DFT results

According to r²SCAN+rVV10, KNi4Se3 in #123 has a maximum atomic magnetic moment μ_max of 0.07 μ_B, a spontaneous magnetization of 0.03 T and an absolute value of the spin polarization at EF of 2 %.

At the r2SCAN meta-GGA level, TlMnSe2 in #164 shows a maximum atomic magnetic moment μ_max of 4.02 μ_B, a spontaneous magnetization of 0.49 T, an absolute value of the spin polarization at EF of 92 % and a ferromagnetic stabilization energy relative to the lowest competing magnetic order of 72 meV per magnetic atom.

According to r²SCAN+rVV10, MnBr2·2H2O in #71 has a maximum atomic magnetic moment μ_max of 4.08 μ_B, a spontaneous magnetization of 0.00 T and a ferromagnetic stabilization energy relative to the lowest competing magnetic order of -46 meV per magnetic atom.

According to r²SCAN+rVV10, Mn4Fe2AlSi in P-4m2 has a maximum atomic magnetic moment μ_max of 3.47 μ_B, a spontaneous magnetization of 0.15 T, an absolute value of the spin polarization at EF of 38 % and a ferromagnetic stabilization energy relative to the lowest competing magnetic order of -106.7 meV per magnetic atom.

At the r2SCAN meta-GGA level, FeCr3S6 in R-3 shows a maximum atomic magnetic moment μ_max of 3.72 μ_B, a spontaneous magnetization of 0.27 T and a ferromagnetic stabilization energy relative to the lowest competing magnetic order of -57 meV per magnetic atom.

At the r2SCAN meta-GGA level, Sr7Co2O10 in Immm shows a maximum atomic magnetic moment μ_max of 2.56 μ_B, a spontaneous magnetization of 0.00 T and a ferromagnetic stabilization energy relative to the lowest competing magnetic order of -136 meV per magnetic atom.

At the DFT (PBE) level, BaMnS3 in #194 shows a maximum atomic magnetic moment μ_max of 2.60 μ_B, a spontaneous magnetization of 0.00 T and a ferromagnetic stabilization energy relative to the lowest competing magnetic order of -78 meV per magnetic atom.

At the r2SCAN meta-GGA level, CaLaNiO4 in #107 (remark: the magnetic order is undecided) shows a maximum atomic magnetic moment μ_max of 0.97 μ_B, a spontaneous magnetization of 0.00 T, an absolute value of the spin polarization at EF of 0.0 % and a ferromagnetic stabilization energy relative to the lowest competing magnetic order of -1 meV per magnetic atom.

According to r2SCAN meta-GGA, LaTl in P4/mmm (remark: the magnetic order is undecided) has a maximum atomic magnetic moment μ_max of 0.16 μ_B, a spontaneous magnetization of 0.00 T, an absolute value of the spin polarization at EF of 0.0 % and a ferromagnetic stabilization energy relative to the lowest competing magnetic order of -1 meV per magnetic atom.

According to r²SCAN+rVV10, U2AsP in #15 has a maximum atomic magnetic moment μ_max of 2.22 μ_B, a spontaneous magnetization of 0.00 T, an absolute value of the spin polarization at EF of 0.0 % and a ferromagnetic stabilization energy relative to the lowest competing magnetic order of -4 meV per magnetic atom.

According to r2SCAN meta-GGA, U3O5F2 in C2/m has a maximum atomic magnetic moment μ_max of 1.71 μ_B.

According to r2SCAN meta-GGA, Co7Mn2Se8 in #119 has a maximum atomic magnetic moment μ_max of 3.97 μ_B and a spontaneous magnetization of 0.30 T.

At the DFT (PBE) level, CeTiGe in #129 shows a maximum atomic magnetic moment μ_max of 0.73 μ_B, a spontaneous magnetization of 0.12 T, an absolute value of the spin polarization at EF of 49 % and a ferromagnetic stabilization energy relative to the lowest competing magnetic order of 16 meV per magnetic atom.

According to r²SCAN+U, FeMoO5 in #2 has a maximum atomic magnetic moment μ_max of 3.80 μ_B and a spontaneous magnetization of 0.13 T.

At the r2SCAN meta-GGA level, NdMnNiGe2 in #66 (remark: 4f moments left out) shows a maximum atomic magnetic moment μ_max of 3.56 μ_B, a spontaneous magnetization of 0.00 T, an absolute value of the spin polarization at EF of 0.0 % and a ferromagnetic stabilization energy relative to the lowest competing magnetic order of -108 meV per magnetic atom.

According to r2SCAN meta-GGA, TlFe(SeO4)2 in P-3m1 has a maximum atomic magnetic moment μ_max of 3.94 μ_B, a spontaneous magnetization of 0.00 T and a ferromagnetic stabilization energy relative to the lowest competing magnetic order of -14.5 meV per magnetic atom.

According to r²SCAN+U, Mn4O5(OH)3 in #1 has a maximum atomic magnetic moment μ_max of 3.32 μ_B, a spontaneous magnetization of 0.00 T and a ferromagnetic stabilization energy relative to the lowest competing magnetic order of -7.7 meV per magnetic atom.

In experiments on CuMnO2 (C2/m), the ordered moment is 3.03 μB (for Mn, 4 K, neutron powder diffraction). At the r2SCAN meta-GGA level, CuMnO2 in #12 shows a maximum atomic magnetic moment μ_max of 3.25 μ_B, a spontaneous magnetization of 0.00 T, an absolute value of the spin polarization at EF of 0.0 % and a ferromagnetic stabilization energy relative to the lowest competing magnetic order of -52 meV per magnetic atom.

At the r2SCAN meta-GGA level, BaCrO3 in #194 shows a maximum atomic magnetic moment μ_max of 1.67 μ_B, a spontaneous magnetization of 0.34 T, an absolute value of the spin polarization at EF of 100 % and a ferromagnetic stabilization energy relative to the lowest competing magnetic order of 4 meV per magnetic atom.

According to r²SCAN+rVV10, CsV2HS2 in #164 has a maximum atomic magnetic moment μ_max of 2.15 μ_B, a spontaneous magnetization of 0.00 T and a ferromagnetic stabilization energy relative to the lowest competing magnetic order of -57 meV per magnetic atom.

At the HSE06 hybrid DFT level, AgUF6 in P42/mcm shows a maximum atomic magnetic moment μ_max of 0.85 μ_B, a spontaneous magnetization of 0.00 T and a ferromagnetic stabilization energy relative to the lowest competing magnetic order of -2 meV per magnetic atom.

At the r²SCAN+rVV10 level, SrCaMn4N4 in #164 shows a maximum atomic magnetic moment μ_max of 3.42 μ_B, a spontaneous magnetization of 0.00 T and a ferromagnetic stabilization energy relative to the lowest competing magnetic order of -631 meV per magnetic atom.

According to r2SCAN meta-GGA, Co3N in P6322 has a maximum atomic magnetic moment μ_max of 1.36 μ_B, a spontaneous magnetization of 0.00 T, an absolute value of the spin polarization at EF of 0.0 % and a ferromagnetic stabilization energy relative to the lowest competing magnetic order of -21 meV per magnetic atom.

At the r2SCAN meta-GGA level, pyrochlore gadolinium zirconate shows a maximum atomic magnetic moment μ_max of 6.86 μ_B, a spontaneous magnetization of 0.00 T and a ferromagnetic stabilization energy relative to the lowest competing magnetic order of -2 meV per magnetic atom.